According to r2SCAN, Ca7SnN6 (space group Ibam) (remark: without LO-TO splitting) has a highest optical phonon frequency at Γ of 693 cm-1.

According to r2SCAN, Sc3S (space group Cmcm) (remark: without LO-TO splitting) has a highest optical phonon frequency at Γ of 285 cm-1.

According to r2SCAN, Cr3IrN (space group Pm-3m) (remark: without LO-TO splitting) has a highest optical phonon frequency at Γ of 651 cm-1.

According to r2SCAN+rVV10, Cs3Nb2Cl9 (space group P63/mmc) (remark: without LO-TO splitting) has a highest optical phonon frequency at Γ of 349 cm-1.

At the r2SCAN level, Ba2Ag2F7 (space group C2/m) (remark: has imaginary modes; without LO-TO splitting) shows a highest optical phonon frequency at Γ of 360 cm-1.

According to r2SCAN, scrutinyite (lead dioxide) (remark: without LO-TO splitting) has a highest optical phonon frequency at Γ of 623 cm-1. Experiment gives PbO2 (P42/mnm) a highest zone-centre phonon of 653 cm⁻¹ (Raman).

At the r2SCAN level, Bi3MnS6 (space group P21/m) (remark: has imaginary modes; without LO-TO splitting) shows a highest optical phonon frequency at Γ of 373 cm-1.

According to r2SCAN+rVV10, Y2Te2S (space group Ibam) (remark: without LO-TO splitting) has a highest optical phonon frequency at Γ of 349 cm-1.

According to r2SCAN+rVV10, Ta2Te (space group P4/nmm) (remark: without LO-TO splitting) has a highest optical phonon frequency at Γ of 184 cm-1.

At the r2SCAN level, Ba2MgH6 (space group P-3m1) (remark: without LO-TO splitting) shows a highest optical phonon frequency at Γ of 1231 cm-1.

According to PBEsol, X1-gadolinium oxyorthosilicate (remark: without LO-TO splitting) has a highest optical phonon frequency at Γ of 1006 cm-1.

At the r2SCAN+rVV10 level, 1T-platinum diselenide (space group P-3m1) (remark: without LO-TO splitting) shows a highest optical phonon frequency at Γ of 227 cm-1.

According to r2SCAN, La3SbO3 (space group C2/m) (remark: without LO-TO splitting) has a highest optical phonon frequency at Γ of 467 cm-1.

At the r2SCAN level, La3(BO3)S3 (space group P-1) (remark: without LO-TO splitting) shows a highest optical phonon frequency at Γ of 1274 cm-1.

At the r2SCAN level, Ca2RhSnO6 (space group P21/c) (remark: without LO-TO splitting) shows a highest optical phonon frequency at Γ of 703 cm-1.

At the r2SCAN level, SmMg2H7 (space group P41212) (remark: without LO-TO splitting) shows a highest optical phonon frequency at Γ of 1369 cm-1.

At the r2SCAN level, ZnHfN2 (space group I41/amd) (remark: has imaginary modes; without LO-TO splitting) shows a highest optical phonon frequency at Γ of 581 cm-1.

According to r2SCAN, BaGe2F6 (space group C2/c) (remark: without LO-TO splitting) has a highest optical phonon frequency at Γ of 543 cm-1.

According to r2SCAN, lithium hexafluorogermanate (Li2GeF6) (space group P321) (remark: without LO-TO splitting) has a highest optical phonon frequency at Γ of 647 cm-1.

According to r2SCAN, Cu2MgSiSe2S2 (space group C2) (remark: without LO-TO splitting) has a highest optical phonon frequency at Γ of 484 cm-1.

According to r2SCAN+rVV10, Cd3SeS2 (space group Fdd2) (remark: without LO-TO splitting) has a highest optical phonon frequency at Γ of 294 cm-1.

According to r2SCAN+rVV10, BiScS2 (space group C2/c) (remark: has imaginary modes; without LO-TO splitting) has a highest optical phonon frequency at Γ of 363 cm-1.

At the r2SCAN+rVV10 level, Ga2SeS2 (space group I41md) (remark: without LO-TO splitting) shows a highest optical phonon frequency at Γ of 402 cm-1.

According to r2SCAN+rVV10, Ag3TaTe2Se2 (space group Cmm2) (remark: without LO-TO splitting) has a highest optical phonon frequency at Γ of 253 cm-1.